First-principles data

Compound, Symmetry, Case, Functional, Remark, Calculated band gap [eV], experiment
ordered Cd0.5Mg0.5O, "R-3m, No. 166", "(10-10) face, 5.4 Å thick", GGA-PBE, -, 0.49, -
HfO2, "Pca2_1, No. 29", "(100) face, 5.2 Å thick", GGA-PBE, -, 4.10, bulk HfO2 (amorphous): band gap 5.7 eV (electron energy loss spectroscopy)
RuAl2, "I4/mmm, No. 139", "(100) face, 12.5 Å thick", RPBE, -, 0.00, "bulk RuAl2 (Fddd): band gap 0.3 eV (polycrystal, 95% dense, Arrhenius fit of resistivity above 500 K)"
Au2O3, "Fdd2, No. 43", "(010) face, 9.7 Å thick", GGA-PBE, -, 0.21, -
ordered Sn0.5Ge0.25Si0.25O2, "C2, No. 5", -, HSE06@PBE, -, 4.41, -
LuF3, "P-3m1, No. 164", "(10-10) face, 13.4 Å thick", HSE06@PBE, -, 9.50, -
CaGaGeH, "P3m1, No. 156", "(11-20) face, 8.3 Å thick", DFT-LDA, -, 0.61, -
ordered Na1.25Li0.75O, "P-43m, No. 215", -, PBE0@PBE, -, 4.99, -
ZrMo2O8, "P-3m1, No. 164", "isolated sheet, 2-layer stack", HSE06@PBE, -, 5.03, -
LaAgO2, "P6_3/mmc, No. 194", "(11-20) face, 9.6 Å thick", GGA-PBE, -, 2.33, -
HP3-SiS2, -, "(110) face, 9.5 Å thick", TPSS, -, 2.61, -
3R-GaSe, -, -, PBE0@PBE, -, 1.95, band gap 2.0 eV
ordered BaZr0.5Hf0.25Ti0.25O3, "I4mm, No. 107", -, rSCAN, -, 3.09, -
ZrSSe, P3m1, "sheet, 1 layer", HSE06@PBE, "doubtful: differences from other cells or methods may come from unequal k-meshes, smearings or other settings", 1.50, "bulk ZrSSe (alloy, P-3m1): band gap 1.32 eV (optical absorption)"
Na2Zn3Te4, "P-43m, No. 215", -, HSE06 hybrid DFT, -, 1.86, -
vacancy-ordered double perovskite Cs2WCl6, -, "(111) face, 6.1 Å thick", GGA-PBEsol, -, 0.00, -
MgCdZnTe3, "P6_3mc, No. 186", -, HSE06@PBE, -, 1.80, -
ordered HgSe0.5Te0.5, "P3m1, No. 156", -, HSEsol, -, 0.00, -
Cu3Ti-type Cu3Sn, -, "(100) face, 4.2 Å thick", PBE+D3, -, 0.00, "bulk Cu3Sn (phase not stated): band gap 0 eV (a metal, no gap)"
AlN, F-43m, "(110) surface, 9.3 Å film", GGA-PBE, -, 2.63, "bulk AlN (zincblende, F-43m): band gap 5.34 eV"
AuGa2, Fm-3m, "(111) surface, 14.1 Å film", r2SCAN meta-GGA, -, 0.00, "bulk AuGa2 (CaF2 type, Fm-3m): band gap 0 eV (a metal, no gap)"
ordered Zn0.5Cd0.5As2, "F222, No. 22", -, PBE0, -, 1.91, -
Cs2PtClF5, I4mm, -, DFT-LDA, -, 2.04, -
SnHfTi2O8, "P3m1, No. 156", -, MS2, -, 4.14, -
YScN2, "P4/mmm, No. 123", "(110) face, 11.8 Å thick", HSE06 hybrid DFT, -, 1.07, -
ordered In0.6Al0.2Ga0.2P, "Cm, No. 8", "(010) face, 4.0 Å thick", HSE06@PBE, -, 2.55, -
Ru2GaBi, P21, "(001) surface, 10.1 Å film", GGA-PBE, -, 0.00, -
GeSi3, R3m, -, rSCAN, -, 0.71, -
SiSn, Cm, "(010) surface, 6.3 Å film, hydrogen-capped", GGA-PBEsol, -, 1.19, -
ScSb, -, "(001)-oriented slab, ~12 Å thick", GGA-PBE, -, 0.00, -
NbAs2, C2/m, "(100) surface, 16.3 Å film", revPBE, -, 0.00, "bulk NbAs2 (C2/m): band gap 0 eV (a metal, no gap)"
ordered Sc0.5Al0.5N, "P3m1, No. 156", "(11-20) face, 10.0 Å thick", HSE06 hybrid DFT, -, 3.20, -